Simulation summary

1. LiYS2 (I4_1/amd), (100) facet, 10.8-Å-thick slab: WC ionisation energy 5.23 eV
2. InSbSeTe2, isolated sheet: PBEsol+D3 (remark: doubtful) ionisation energy 5.33 eV
3. SrTiO3 (R-3), (11-20) facet, 8.0-Å-thick slab: rev-vdW-DF2 ionisation energy 5.93 eV [measured: SrTiO3 (cubic perovskite, Pm-3m): ionisation energy = 7.5 eV ((001) face, photoelectron spectroscopy)]
4. MgCdS2, (010) surface slab, ca. 13 Å thick, outermost magnesium exchanged for zinc: MS1 ionisation energy 5.40 eV
5. PdNiF6 (R-3), (10-10) facet, 7.1-Å-thick slab: HSE12 ionisation energy 8.97 eV
6. Pb2SnSeTe2 (P3m1), (11-20) surface, 11.1 Å film: r2SCAN ionisation energy 4.70 eV
7. SrTcO3 (C2/m), (110) surface, 10.4 Å film: r2SCAN ionisation energy 3.78 eV
8. MgSnGe2O6 (C2/c), (001) facet, 8.0-Å-thick slab: PBEsol ionisation energy 6.26 eV
9. Rb2WF4Cl2 (C2/m), (010) facet, 6.2-Å-thick slab: r2SCAN+SOC ionisation energy 2.81 eV
10. CoCl3 (P-31m), sheet, 1 layer: r2SCAN ionisation energy 7.19 eV
11. Mg2Sc2MnS6, (110) film, about 10 Å thick (on the ordered crystal's own axes), with Te for the outermost S: HISS ionisation energy 6.39 eV
12. Sn2Ge3C (Imm2), (100) facet, 9.7-Å-thick slab: HISS ionisation energy 4.82 eV
13. Al2BAs3, (010) surface slab, thickness t ≈ 11 Å (ordered-cell indices), P substitution at the outermost As sites: HSE12s ionisation energy 5.12 eV
14. SrAuBi (F-43m), (110) surface, 12.5 Å film: BEEF-vdW ionisation energy 3.78 eV
15. CsTlTe (P3m1), (11-20) facet, 7.5-Å-thick slab: TASK ionisation energy 3.17 eV
16. ScIn2N3 (P3m1), (11-20) facet, 5.2-Å-thick slab: TASK ionisation energy 4.36 eV